Simulation summary

We ran DFT (PBEsol) on Ta2Nb [P-3m1, No. 164] and found that its density ρ is 14.28 g/cm3, its ⟨dNN⟩ is 2.822 Å, its unit cell dimension a is 4.638 Å, its c-axis lattice parameter is 2.838 Å and its mean distance d_avg of the 8 nearest atoms from the Ta site is 2.847 Å.
When luzonite-type Ga3AlAs4 is calculated with DFT (PBE), the formation enthalpy is -0.38 eV atom⁻¹.
When α-Ti [P63/mmc] (at 6 GPa) is calculated with PET-MAD-S 1.6 (machine-learned potential), the lowest zone-centre optic mode frequency (negative when imaginary) is 109.2 1/cm.
When ZnAg2Mg [Fm-3m, No. 225] is calculated with PET-OMAD-S (machine-learned potential), the cell volume per atom is 16.2 Å³ per atom. In experiments on it, the volume is 16.78 Å³/atom (diffraction).
We ran DFT (PBEsol) on AlBN2 [P-4m2] (+1% biaxial strain in the (110) plane) and found that its electron effective mass is 0.43 m0.
We ran DFT (PBEsol) on 2H-silver cobalt oxide and found that its incompressibility is 188 GPa.
We ran PET-OMAD-S (machine-learned potential) on hexagonal close-packed potassium metal and found that its cell volume per atom is 71.0 Å³ per atom. When K (Im-3m) is measured, the volume is 72.23 Å³/atom (78 K, diffraction).
When BeSO4 [I-4] (-2% biaxial strain in the (001) plane) is calculated with DFT (PBEsol), the incompressibility is 35 GPa.
We ran PET-OMAD-S (machine-learned potential) on PdRbCsC2 [P3m1, No. 156] and found that its cell volume per atom is 27.0 Å³ per atom.
We ran DFT (PBEsol) on VTa3C2 [P3m1, No. 156] and found that its lowest zone-centre optic mode frequency (negative when imaginary) is 73.88 1/cm, its phonon-limited basal-plane resistivity at room temperature is 25.52 micro-ohm cm, its phonon-limited electrical resistivity ρc at room temperature is 24.59 micro-ohm cm, its electron-phonon interaction constant lambda is 0.165 and its electronic mean free path at room temperature is 13.69 nm.
We ran PET-OMAD-S (machine-learned potential) on PbSi3O8 [Immm, No. 71] (remark: doubtful: the cell and its end members may not have kept one structure) and found that its ΔH_mix relative to PbO2 (P42/mnm) and SiO2 (P42/mnm) is 199.6 meV per atom.
When Ca3NSb [Pm-3m] is calculated with DFT (PBEsol), the direction-averaged hole mass mh (harmonic mean) is 0.142 m0, the arithmetic mean of the Voigt and Reuss shear moduli is 53.39 GPa, the polycrystalline Young's modulus (Hill) is 124.6 GPa, the elastic constant C11 is 135.2 GPa and the elastic constant C12 is 26.07 GPa.
We ran DFT (PBEsol) on lithium zinc nitride [F-43m, No. 216] and found that its unit cell dimension a is 4.859 Å, its density ρ is 4.997 g/cm3 and its ⟨dNN⟩ is 2.104 Å. As measured, it has a = 4.9 Å and a density of 4.61 g/cm³ (antifluorite type).
When Ta2NbN3 [R32] (+1.2% biaxial strain in the (0001) plane) is calculated with DFT (PBEsol), the lowest zone-centre optic mode frequency (negative when imaginary) is 210.6 1/cm.
We ran DFT-LDA on 2H-SnS2 [P-3m1] (+1% biaxial strain in the (0001) plane) and found that its lowest zone-centre optic mode frequency (negative when imaginary) is 200.6 1/cm.
We ran DFT (PBE) on niobium diarsenide [C2/m, No. 12] and found that its cell volume per atom is 18.4 Å³ per atom. As measured, it has a volume of 18.01 Å³/atom (295 K, diffraction).
When TaVN2 [Pmm2] is calculated with DFT-LDA, the density of states N(E) averaged over approximately EF ± 0.2 eV is 0.104 states/eV per atom.
We ran DFT (PBE) on C54 titanium disilicide (6 GPa) and found that its cell volume per atom is 13.6 Å³ per atom. Experiment gives TiSi2 (Fddd) at ambient pressure a volume of 14.14 Å³/atom (diffraction).
We ran DFT-LDA on CuLi2Ge [F-43m, No. 216] and found that its density of states N(E) averaged over approximately EF ± 0.2 eV is 0.247 states/eV per atom, its avg. Fermi velocity vF is 9.689 10⁵ m/s, its arithmetic mean of the Voigt and Reuss shear moduli is 51.62 GPa, its polycrystalline Young's modulus (Hill) is 125.8 GPa, its elastic constant C11 is 109.0 GPa and its elastic constant C12 is 57.11 GPa.
We ran r2SCAN meta-GGA on hexagonal close-packed magnesium metal (4 GPa) and found that its (ρλ)_ab is 10.79 10⁻¹⁶ Ω m² and its ρ0 × λ (∥ c) is 9.745 10⁻¹⁶ Ω m².
When T2-Al2MgC2 is calculated with DFT (PBE), the cell volume per atom is 11.6 Å³ per atom. Experiment gives it a volume of 11.49 Å³/atom (298 K, diffraction).
We ran DFT-LDA on nickel(II) telluride [P6_3/mmc, No. 194] (in the unit cell of PdTe) (remark: doubtful) and found that its density of states N(E) averaged over approximately EF ± 0.2 eV is 0.672 states/eV per atom.
We ran DFT (PBEsol) on marcasite-type ruthenium diantimonide and found that its cell volume per atom is 21.0 Å³ per atom. Experiment gives RuSb2 (Pnnm) a volume of 21.05 Å³/atom (diffraction).
When Zn2SSe [P-6m2, No. 187] is calculated with r2SCAN meta-GGA, the density ρ is 5.682 g/cm3, the ⟨dNN⟩ is 2.590 Å, the unit cell dimension a is 3.685 Å, the c-axis lattice parameter is 6.010 Å and the mean distance d_avg of the 6 nearest atoms from the Zn site is 2.605 Å.